Simulation summary

Calculations on HgSnS2 (space group P-6m2) with PBE0@PBE yield a calculated E_gap of 1.54 eV.

Calculations on Cs2LiAsI6 (space group P4/mmm) with PW91 yield a calculated E_gap of 0.00 eV.

Calculations on HgSr2B2O6 (space group R-3m) (in the unit cell of Ba2HgB2O6) with HSE06@PBE yield a calculated E_gap of 2.95 eV.

Calculations on BST50 (space group Imm2) with WC yield a calculated E_gap of 2.00 eV. In experiments on BaSrTi2O6 (alloy, Pm-3m), the band gap is 3.46 eV (film, optical absorption edge).

Calculations on Y4AgHg2In (space group R-3m) with DFT-r2SCAN yield a calculated E_gap of 0.00 eV.

With GFN1-xTB (tight binding), we obtain for GeSi2 (space group P3m1) (ε_[0001] = -1%, uniaxial) a calculated E_gap of 0.33 eV.

With HSE06@PBE, we obtain for a two-dimensional crystal of GST124 a calculated E_gap of 0.78 eV.

Calculations on hexagonal cesium magnesium chloride ((0001) in-plane biaxial strain of -0.5%) with DFT-PBE yield a calculated E_gap of 5.14 eV. As measured, unstrained CsMgCl3 (P63/mmc) has a band gap of 8.5 eV.

With PBEsol+D3(BJ), we obtain for In3GaSe2S2 (space group P3m1) (-1% biaxial strain in the (0001) plane) a calculated E_gap of 0.66 eV.

With WC, we obtain for SrPbTi2O6 (space group Fm-3m) a calculated E_gap of 1.90 eV. In the lab, Pb0.5Sr0.5TiO3 (alloy) shows an optical gap of 3.55 eV (film).

Calculations on L12 PtFe3 (under 9 GPa pressure) with DFT-PBE yield a calculated E_gap of 0.00 eV.

Calculations on perovskite lanthanum indate (ε_[010] = +0.75%, uniaxial) with HSE06@PBE yield a calculated E_gap of 4.01 eV.

With RPBE, we obtain for cubic calcium ruthenium trioxide a calculated E_gap of 0.00 eV. When CaRuO3 (Pnma) is measured, the band gap is 0 eV (a metal, no gap).

Calculations on tungsten dioxide (space group P6_3/mmc) with HSE06@PBE yield a calculated E_gap of 1.85 eV.

Calculations on VTaZrSc (space group Pmm2) ((001) in-plane biaxial strain of +0.75%) with PW91 yield a calculated E_gap of 0.00 eV.

Calculations on TaSi4C3Ge2 (space group P3m1) (at 2 GPa) with GFN1-xTB (tight binding) yield a calculated E_gap of 0.00 eV.

With GW (G0W0 from PBE), we obtain for 2H-gallium phosphide a calculated E_gap of 2.05 eV. In the lab, GaP (P63mc) shows a band gap of 2.19 eV (nanostructure, film, 10 K, photoluminescence excitation).

Calculations on potassium disilicate (space group I4_1/a) ((110) in-plane biaxial strain of +2%) with DFT-PBEsol yield a calculated E_gap of 4.42 eV.

Calculations on WTiS2Te2 (space group P-6m2) with HSEsol yield a calculated E_gap of 0.00 eV.

Calculations on Cd4SeSTe2 (space group Pm) (-1.2% biaxial strain in the (001) plane) with DFT-PBEsol (remark: doubtful: the gap is so narrow that the bands may be crossed or inverted) yield a calculated E_gap of 0.05 eV.

Calculations on Al2BiLaO6 (space group P4/mmm) with DFT-r2SCAN yield a calculated E_gap of 3.35 eV.

With DFT-PBEsol, we obtain for B2 ZnTi (space group Pm-3m) a calculated E_gap of 0.00 eV.

Calculations on Ni6Pt (space group C2/m) (ferromagnetic order) with PW91 yield a calculated E_gap of 0.00 eV.

With RPBE, we obtain for hexagonal zinc sulphide (starting from the wurtzite structure) a calculated E_gap of 2.26 eV. In experiments on it, the band gap is 3.91 eV (2H, 2 K, gap at Gamma).